{"formula": "AuCa₃", "sg": "P2₁/m, #11", "xc": "r2SCAN meta-GGA", "imaginary part of the dielectric constant due to interband transitions at 0.5 eV": 73, "imaginary part of the dielectric constant due to interband transitions at 0.75 eV": 39, "imaginary part of the dielectric constant due to interband transitions at 1 eV": 28, "imaginary part of the dielectric constant due to interband transitions at 1.25 eV": 19, "imaginary part of the dielectric constant due to interband transitions at 1.5 eV": 12, "imaginary part of the dielectric constant due to interband transitions at 2 eV": 7.6}
{"formula": "HgSn2Br6", "sg": "C2/m", "xc": "r2SCAN+rVV10", "Vzz(Sn) [×10²¹ V/m²]": -7.89, "asymmetry parameter of the electric field gradient at Sn": 0.51}
{"formula": "KBOF2", "sg": "P21/c", "xc": "HSE06 hybrid DFT", "computed smallest direct band-gap energy Eg,dir [eV]": 8.11, "computed SOC-corrected band gap [eV]": 8.11}
{"formula": "InPd₈Ba₃", "sg": "R3m, #160", "xc": "r2SCAN meta-GGA", "absorption cross section per unit volume of a small sphere in water from 400 to 700 nm [μm²/μm³]": 17, "absorption cross section per unit volume of a small sphere in water from 700 to 1350 nm [μm²/μm³]": 4.0}
{"formula": "Sr5Bi3Br", "sg": "P63/mcm", "xc": "r2SCAN+rVV10", "mean Bader charge on strontium atoms [e]": 1.37, "mean Bader charge on bismuth atoms [e]": -1.98, "mean Bader charge on bromine atoms [e]": -0.91}
{"formula": "Ba2LuSbO6", "sg": "Fm-3m", "case": "121Sb Mössbauer spectrum", "xc": "r2SCAN meta-GGA", "Sb isomer shift δ (vs. InSb) [mm/s]": 8.41, "e²qQ for Sb [mm/s]": 0.00}
{"formula": "IrCo₈Zr₃", "sg": "R3m, #160", "xc": "r2SCAN meta-GGA", "electronic DOS at the Fermi energy [per eV per atom]": 0.72}
{"formula": "Cs5Cu3I2Cl6", "sg": "Cmcm", "xc": "r2SCAN+rVV10", "me* along c [m0]": 0.34, "b-axis electron effective mass [m0]": 0.46, "me* along a [m0]": 0.46}
{"formula": "ZrCoCe₂S₅", "sg": "Cmc2₁, #36", "xc": "r2SCAN meta-GGA", "nearest-neighbour bond length d(Co–S) [Å]": 2.26, "nearest-neighbour bond length d(Zr–S) [Å]": 2.48, "nearest-neighbour bond length d(Ce–S) [Å]": 2.87}
{"formula": "Ca2NbVO6", "sg": "P-1", "xc": "r2SCAN+U", "elastic constant C45 [GPa]": -4.1, "elastic constant C46 [GPa]": 2.2, "elastic constant C56 [GPa]": 2.5}
{"formula": "Al₂NiZr", "sg": "Pnma, #62", "xc": "r2SCAN meta-GGA", "computed Eg [eV]": 0.00}
{"formula": "VMnBiO₅", "sg": "P1̄, #2", "experimental value": "band gap 1.8 eV (powder, diffuse reflectance)", "xc": "HSE06 hybrid DFT", "computed Eg [eV]": 3.08}